DFT results

Mn2FePtNi4 (Pmm2, orthorhombic), ε_biax = +3% in the (010) plane; r²SCAN; theoretical E_gap: 0.00 eV
Fe2RhPd3Ni2 (Pmmm); optB88-vdW; magnetization M: 1.15 μB per atom
γ-TeO2; GGA-PBE; volume: 16.8 Å³/atom [expt.: volume 15.23 Å³/atom (diffraction)]
MgGePAs (R3m); vdW-DF-cx; electronic density of states near the Fermi level (within about 0.2 eV): 0.342 states/eV per atom
Ga4PAsSb2 (Cm), -1.6% biaxial strain in the (001) plane; PW91; E(ε) − E(0): 4.835 meV per atom; mean in-plane normal stress in the tension-positive convention: -1.806 GPa
In2Al5AsSb4P2 (Cm, monoclinic); GGA-PBEsol; hole effective mass (harmonic mean over directions): 0.270 m_0
Sn2GeSiO8 (P2/m, monoclinic); HSE; theoretical E_gap: 3.47 eV
MnCd3O4 (Pm-3m, cubic); GGA-PBE (remark: not the ground state); ρ: 7.213 g/cc; average nearest-neighbor distance: 2.359 angstrom; a-axis lattice constant: 4.718 angstrom; average nearest-neighbor distance at the 6-coordinate Mn site: 2.359 angstrom
CdZn5S6 (P3m1, trigonal), at 0.5 gigapascals; r²SCAN; volume: 20.3 Å³/atom
HfTi2IrSi4 (Pm), +3% biaxial strain in the (001) plane; GGA-PBEsol; a-axis lattice constant: 5.126 angstrom; lattice parameter b: 3.893 angstrom; lattice constant c: 6.072 angstrom; ρ: 7.935 g/cc; average nearest-neighbor distance: 2.547 angstrom; minimum first-shell coordination distance d_min of Ti: 2.522 angstrom
ZnCdGe2O6 (R3, rhombohedral); GGA-PBEsol; hole effective mass (harmonic mean over directions): 2.796 m_0
SiGe7 (P-43m, cubic), ε_biax = -1% in the (110) plane; GGA-PBEsol; frequency of the lowest Γ-point optical mode (negative values denote imaginary frequencies): 67.64 cm-1
Sn5C3Ge2 (P3m1); GGA-PBE; E_form: 0.64 eV/atom
PbCdSeTe (R3m), at 3 GPa; DFT-LDA; volume: 25.6 Å³/atom
rock-salt HgTe (Fm-3m, cubic), at 0.5 gigapascals; r²SCAN; volume: 28.0 Å³/atom [expt.: HgTe (F-43m) at ambient pressure: volume 33.50 Å³/atom (diffraction)]
NiFe (R-3m, rhombohedral); DFT-LDA (remark: doubtful: it includes the strain energy of another functional's geometry); total-energy difference E − E_P4/mmm: 58.32 meV per atom
SnSSe (P3m1, trigonal), uniaxial strain ∥ [1-100]: +2.4%; DFT-LDA; theoretical direct band gap: 0.659 eV
ZrTiV2Si4 (Pmmm); GGA-PBEsol; ρ: 5.178 g/cc; average nearest-neighbor distance: 2.522 angstrom; a-axis lattice constant: 3.532 angstrom; lattice parameter b: 4.295 angstrom; lattice constant c: 7.469 angstrom; average nearest-neighbor distance at the 12-coordinate Zr site: 2.798 angstrom
Mg2Re2O7 (Fd-3m); GGA-PBEsol; magnetization M: 0.27 μB per atom
TaGe2Sb (R3m, rhombohedral); MACE-MPA-0 (machine-learned potential) (remark: doubtful: it relaxed to a cell whose proportions differ from the given one's by over 8%); E_form: 0.15 eV/atom
L10 PtFe (P4/mmm); WC (remark: not the ground state); magnetization M: 0.00 μB per atom [expt.: net moment 1.7 μB/atom]
HfZrNb2N4 (Pmmm), +1.5% biaxial strain in the (100) plane; GGA-PBE; electronic density of states near the Fermi level (within about 0.2 eV): 0.459 states/eV per atom; E(ε) − E(0): 6.187 meV per atom; mean in-plane normal stress in the tension-positive convention: 6.285 GPa
Sn2SSe (R-3m, rhombohedral), with the lattice vectors of Ge2SSe; HSE; theoretical E_gap: 0.00 eV
YInGa2N4 (Pmmm, orthorhombic), at 10 gigapascals; GGA-PBEsol; volume: 11.2 Å³/atom